We ran DFT-r2SCAN on CuAsS in P$\bar{3}$m1 (-1.6% biaxial strain in the (10-10) plane) and found that its cell volume per atom is 18.9 Å³ per atom. In experiments on unstrained CuAsS (Pnma), the volume is 19.37 Å³/atom (diffraction). When Nb$_{2}$MoRu$_{9}$ in P$\bar{3}$m1 is calculated with DFT-HSE06, the cell volume per atom is 14.1 Å³ per atom. When K$_{2}$PbGeBr$_{6}$ in R3 (at 1.5 GPa) is calculated with DFT-r2SCAN, the cell volume per atom is 33.3 Å³ per atom. When CaSc$_{2}$Rh$_{3}$ in P4/mmm is calculated with DFT-r2SCAN, the cell volume per atom is 17.5 Å³ per atom. We ran DFT-HSE06 on BaRhAu2 in R-3m and found that its cell volume per atom is 25.3 Å³ per atom. We ran DFT (LDA) on InAl$_{3}$PSb$_{3}$ in R3m (-1% uniaxial strain along [11-20]) and found that its cell volume per atom is 27.7 Å³ per atom. When Ru$_{2}$CuZn in P4mm is calculated with r2SCAN+rVV10, the cell volume per atom is 12.9 Å³ per atom. We ran rVV10 on PNO2F6 in Cmmm (remark: doubtful: two programs disagree under rVV10) and found that its cell volume per atom is 11.8 Å³ per atom. We ran DFT-r2SCAN on Al2CO in P-4m2 and found that its cell volume per atom is 11.1 Å³ per atom. We ran DFT (LDA) on Cd$_{4}$SnSe$_{5}$ in I4/mmm and found that its cell volume per atom is 22.4 Å³ per atom. We ran r2SCAN+D3(BJ) on AlGa$_{3}$S$_{4}$F$_{4}$ in P3m1 and found that its cell volume per atom is 19.1 Å³ per atom. When NiPt$_{3}$ in Pmmm is calculated with DFT-r2SCAN, the cell volume per atom is 14.3 Å³ per atom. When HfTi$_{2}$V$_{6}$Mn$_{3}$ in Immm is calculated with DFT-r2SCAN, the cell volume per atom is 13.6 Å³ per atom. When PbSnSSe in P2/m is calculated with PET-OMat-S (machine-learned potential), the cell volume per atom is 27.5 Å³ per atom. We ran MS0 on CaAgIn2 in R3m and found that its cell volume per atom is 26.1 Å³ per atom. When Pb$_{3}$Si$_{5}$ in Pmm2 is calculated with HSE12s, the cell volume per atom is 26.4 Å³ per atom. When LuIn$_{2}$GaN$_{4}$ in P3m1 is calculated with DFT-PBEsol, the cell volume per atom is 14.7 Å³ per atom. We ran CAM-B3LYP on In$_{2}$Ga$_{2}$PAs$_{3}$ in P3m1 (+3.6% uniaxial strain along [0001]) and found that its cell volume per atom is 25.5 Å³ per atom. When Sr$_{2}$H$_{2}$BrI in P4mm is calculated with PET-MAD-S 1.6+D3(BJ) (machine-learned potential), the cell volume per atom is 23.5 Å³ per atom. We ran DFT-r2SCAN on Pt$_{4}$AgTiCu$_{4}$ in Pmmm (-1.5% biaxial strain in the (100) plane) and found that its cell volume per atom is 13.9 Å³ per atom. We ran WC on LaMg$_{2}$Zn$_{2}$ in C2/m and found that its cell volume per atom is 22.6 Å³ per atom. We ran PET-OMat-S (machine-learned potential) on Ba$_{2}$Pt$_{2}$Zn in Immm and found that its cell volume per atom is 26.8 Å³ per atom. We ran PET-OMat-S (machine-learned potential) on Sr$_{2}$ZnSbBi in Cmc2$_{1}$ and found that its cell volume per atom is 33.7 Å³ per atom. We ran DFT-r2SCAN on Cd4Zn3S6Se in R3m (at 3 GPa) and found that its cell volume per atom is 22.3 Å³ per atom. We ran DFT-r2SCAN on KCaBiI$_{6}$ in P312 (+1.6% biaxial strain in the (0001) plane) and found that its cell volume per atom is 47.4 Å³ per atom. When Y$_{6}$NiPdAg$_{4}$ in C2/m is calculated with TM, the cell volume per atom is 22.2 Å³ per atom. We ran DFT-HSE06 on MgSnCl6 in R-3 and found that its cell volume per atom is 24.3 Å³ per atom. We ran BEEF-vdW on MgInBr2Cl in P4/mmm and found that its cell volume per atom is 29.3 Å³ per atom. When Mg$_{2}$ZrO$_{4}$ in Pbam is calculated with SOGGA, the cell volume per atom is 11.3 Å³ per atom. When Ga2Al2P3Sb in C2 is calculated with DFT-HSE06, the cell volume per atom is 22.4 Å³ per atom. When Al3P2As in C222 (at 4.5 GPa) is calculated with PET-OMat-S (machine-learned potential), the cell volume per atom is 20.6 Å³ per atom. When Hf$_{2}$ZrIr$_{6}$Pt$_{3}$ in C2/m (-1.5% biaxial strain in the (001) plane) is calculated with DFT-HSE06, the cell volume per atom is 15.1 Å³ per atom.